BeCd3Te4 (P3m1) / SevenNet-0 (machine-learned potential) / volume 32.5 Å³ per atom
CN (Pnnm), uniaxial strain ε = +0.5% along [010] / MACE-MPA-0+D3(BJ) (machine-learned potential) / volume 6.2 Å³ per atom
TiIrHgAl (F-43m) / PET-MAD-S 1.6 (machine-learned potential) / volume 16.0 Å³ per atom
PbMgS2 (R-3m) / DFT-r2SCAN / volume 22.0 Å³ per atom
Mg2PdO4 (Cmmm) / DFT-HSE06 / volume 10.8 Å³ per atom
TiMoSb (I4mm) / DFT-r2SCAN / volume 17.4 Å³ per atom
Co9NiIr2 (P-62m) / MACE-MPA-0 (machine-learned potential) / volume 11.7 Å³ per atom
Sc2CoIn (P4/mmm), biaxial ε_∥ = -0.5%, (100) plane / DFT-r2SCAN / volume 19.0 Å³ per atom
ordered In0.5Al0.5Sb (R3m) / DFT-PBEsol / volume 31.8 Å³ per atom
Ni2Ga2Sn (P-3m1), biaxial ε_∥ = -3%, (0001) plane / CHGNet 0.3.0 (machine-learned potential) / volume 15.6 Å³ per atom
LaAuZn (P-6m2) / DFT-HSE06 / volume 23.4 Å³ per atom
CaMg2La (Immm) / HISS / volume 31.9 Å³ per atom
Ru2B3 (P6_3/mmc) / SCAN / volume 9.2 Å³ per atom [experiment: volume 9.36 Å³/atom (diffraction)]
KLuRuH6 (F-43m) / DFT-PBEsol / volume 10.1 Å³ per atom
W3P (Pm-3n) / DFT-r2SCAN / volume 14.7 Å³ per atom
Cu3AsS4 (P-43m), biaxial ε_∥ = +1.6%, (001) plane / DFT-r2SCAN / volume 18.4 Å³ per atom [experiment: unstrained Cu3AsS4 (Pmn21): volume 18.46 Å³/atom (diffraction)]
Pb4HgSTe4 (R3m) / DFT (LDA) / volume 38.3 Å³ per atom
Cd4SnTe5 (I4/mmm) / DFT-PBEsol / volume 27.7 Å³ per atom
YTaC2 (R-3m) / DFT-r2SCAN / volume 13.2 Å³ per atom
CdSnAsSb (R3m) / optB88-vdW / volume 32.5 Å³ per atom
MnCu4In (F-43m) / DFT-PBEsol / volume 13.4 Å³ per atom
CsH2N (Cm), biaxial ε_∥ = +1%, (100) plane / DFT-HSE06 / volume 19.8 Å³ per atom
ordered Ge0.5Si0.5O2 (I4_1md), uniaxial strain ε = +1% along [110] / rigid-ion Morse (force field) / volume 8.9 Å³ per atom
Ga2AlN3 (Imm2) / PET-OMAD-S (machine-learned potential) / volume 11.1 Å³ per atom
In2Al2NP3 (Pmm2) / PET-OMAD-S (machine-learned potential) / volume 19.8 Å³ per atom
AgBiF4 (I41/amd), +2.4% biaxial strain in the (001) plane / DFT-PBEsol / volume 15.4 Å³ per atom
TiCuAl4 (Amm2) / rMS-RPBEl / volume 15.2 Å³ per atom
AgCu5 (P4/mmm), under an applied pressure of 20 GPa / r2SCAN+D3(BJ) / volume 11.1 Å³ per atom
AlGa2B2P5 (R3m), under an applied pressure of 1.5 GPa / DFT-r2SCAN / volume 16.6 Å³ per atom
In2GaSb3 (P3m1) / DFT-PBEsol / volume 32.6 Å³ per atom
alpha-sodium ferrite / optPBE-vdW (remark: not the ground state) / volume 10.9 Å³ per atom [experiment: NaFeO2 (Pna21): volume 13.60 Å³/atom (diffraction)]
TaWGeSi3 (P4mm), +1.6% biaxial strain in the (100) plane / DFT-r2SCAN / volume 14.6 Å³ per atom